Simulation summary

| formula | space group | case | functional | remark | calculated electronic band gap [eV] | experiment |
|---|---|---|---|---|---|---|
| IrAsTe | P2_13, No. 198 | - | DD-RSH-CAM | - | 1.3 | - |
| SrSbS2Cl | C2/m, No. 12 | - | DD-r²SCANH | - | 2.7 | - |
| ZnNiPtAg | I-4m2, No. 119 | - | DFT-r2SCAN | - | 0.0 | - |
| hafnium zirconate | I4_1/a, No. 88 | - | DFT-HSE06 | - | 6.0 | - |
| SrPt4O8 | R-3m | - | DFT-HSE06 | - | 0.0 | - |
| CsRb2As | Fm-3m | - | HSE12s | - | 1.2 | - |
| AlMoV2 | Ama2, No. 40 | - | HSE12+SOC | - | 0.0 | - |
| InNiAu | F-43m, No. 216 | - | LDA+SOC | - | 0.0 | - |
| ruthenium metal | Pm-3n, No. 223 | - | DFT-r2SCAN | - | 0.0 | Ru (P63/mmc): band gap 0 eV (a metal, no gap) |
| AgNiTi4 | Cmmm, No. 65 | - | DFT-HSE06 | - | 0.0 | - |
| RhKTe2 | P-3m1, No. 164 | - | revM06 | - | 2.2 | - |
| Ni2W | Immm, No. 71 | - | vdW-DF-cx | - | 0.0 | - |
| HfSn2S6 | R-3 | at 1.5 GPa | r²SCAN+D3(BJ) | - | 0.8 | - |
| SrVF6 | R-3m | - | DFT-HSE06 | doubtful: the cells may differ in a second way, such as a distortion that only some of them made, so their differences needn't come from the stated change | 3.3 | - |
| half-Heusler SnRhTa | - | +4.5% biaxial strain parallel to (001), zero out-of-plane strain | GLLB-SC | - | 1.3 | - |
| PtMn3C | P-4m2, No. 115 | lattice fixed to that of Mn3PtN | DFT-r2SCAN | - | 0.0 | - |